| formula | space group | case | measured | method | remark | result |
|---|---|---|---|---|---|---|
| Y2TaPd9 | P4/mmm, No. 123 | neutral Ta-on-Pd antisite defect (Ta_Pd) (site 4 of 4), 24-atom cell | - | GGA-PBEsol | - | density of states within about 0.4 eV of the Fermi energy 0.445 states/eV per atom |
| La2PtAl3 | R-3m, No. 166 | neutral N interstitial (N_i), 24-atom cell | - | HSE | - | density of states within about 0.4 eV of the Fermi energy 0.431 states/eV per atom |
| CuAgZnSiSe2Te2 | C2, No. 5 | - | - | r²SCAN | - | mean atomic volume 25 Å^3/atom |
| beta-Nb2C | P-31m, No. 162 | B at the C position (B_C) (site 1 of 2), 16.7% B | - | HSE | - | density of states within about 0.4 eV of the Fermi energy 0.380 states/eV per atom |
| PbCl2-type CaF2 | - | neutral interstitial F (F_i), 48-atom cell, Ca-rich | - | GGA-PBEsol | - | defect formation enthalpy ΔHf 7.2 eV |
| (010)-oriented Ta5Cr surface | Cmmm, No. 65 | 13.6 Å film | - | GGA-PBEsol | - | specific surface energy 2.6 J/m^2 |
| CsNa2TaS4 | I-42m | - | - | mTASK | - | electron band mass 1.50 mₑ |
| PtCu3 | R-3m | - | PtCu3 (Pm-3m): formation enthalpy -43.2 kJ/mol | N12 | doubtful: it includes the strain energy of another functional's geometry | E_f -0.1 eV/atom |
| Bi2TaNbO8 | P2, No. 3 | - | - | GGA-PBEsol | - | mean atomic volume 13 Å^3/atom |
| (101)-oriented Ti4RuPd surface | P4/mmm, No. 123 | 5.8 Å film | - | r²SCAN | - | theoretical E_gap 0.0 eV |
| BaMgAu | P-6m2, No. 187 | La at the Ba position (La_Ba), 1 in 8 | - | PET-MAD-S 1.6 (machine-learned potential) | - | substitution energy E_sub 0.3 eV |
| CoTl2GeO6 | R3, No. 146 | Pb at the Tl position (Pb_Tl) (site 2 of 2), 1 in 8 | - | r²SCAN | doubtful: two programs disagree under PBEsol | substitution energy E_sub -0.4 eV |
| TiSn4S5Se5 | - | Bi at the S position (Bi_S) (site 1 of 5) in a sheet, 1 in 10 | - | DFT-LDA | doubtful | net μ_spin per cell 0.074 Bohr magnetons; maximum local spin moment 0.027 Bohr magnetons |
| Cs2HfF4Cl2 | C2/m, No. 12 | neutral missing Cl atom (V_Cl), 36-atom cell, from the pure elements | - | GGA-PBEsol | - | defect formation enthalpy ΔHf 4.4 eV |
| Pt2CuAl | P4/mmm, No. 123 | Ge at the Cu position (Ge_Cu), 1 in 8 | - | rev-vdW-DF2 | doubtful: it includes the strain energy of another functional's geometry | substitution energy E_sub 0.7 eV |
| Pu2Ir | P31m, No. 157 | Al at the Ir position (Al_Ir) (site 2 of 2), 1 in 9 | - | r²SCAN | - | density of states within about 0.4 eV of the Fermi energy 1.921 states/eV per atom; spin polarization near EF 67.93 %; net μ_spin per cell 100.6 Bohr magnetons; maximum local spin moment 5.423 Bohr magnetons |